First-principles data

Compound	Space group	Case	Theory	Remark	Result	expt.
Tl2ThTe3	Pnma	(100) surface	r2SCAN+rVV10	-	VBM depth below vacuum 4.50 eV	-
Al1 K1 Se1 Te1	Fmmm	-	r2SCAN+rVV10	-	formation energy per atom -1.12 eV per atom	-
wurtz-stannite Ag2CdSiS4	-	-	r2SCAN+rVV10	-	theoretical bandgap 1.50 eV	band gap = 2.56 eV (powder, diffuse reflectance)
Sr2Mg3Se5 (strontium magnesium selenide)	C2/m	-	r2SCAN+rVV10	-	crystal density 4.40 g cm⁻³; energy relative to competing phases 70 meV atom⁻¹; cohesion energy 4.05 eV per atom	-
GeS2-II	-	-	HSE06	-	theoretical direct band gap 3.83 eV	-
Ba3 Ge1 I2	C2/m	-	HSE06	-	net spin moment 0.00 μ_B/atom	-
La4Y2O9 (lanthanum yttrium oxide)	C2/m	-	r2SCAN	-	net spin moment 0.00 μ_B/atom	-
Al1 Mn1 O16 Ta1 Ti5	Cmm2	-	r2SCAN+U	-	V/N 10.3 Å³/atom	-
H5 Mo2 N8 O2 Re3	Cm	-	HSE06	-	theoretical direct band gap 1.12 eV	-
RbWO3 (rubidium tungsten oxide)	Pm-3m	-	r2SCAN	with most of the surface rearranged	average surface energy of the equilibrium crystal shape 0.86 J/m2; Wulff shape flatness 1; crystal elongation from the Wulff construction 1; Wadell sphericity of the Wulff polyhedron 0.96; 5 nm particle formation energy -2.137 eV per atom	-
In4SbAsP2	C2	(102) surface	r2SCAN+rVV10	-	VBM depth below vacuum 5.14 eV	-
Ba1 Hf1 In1 La1 O6	Pc	-	HSE06	-	theoretical bandgap 5.73 eV	-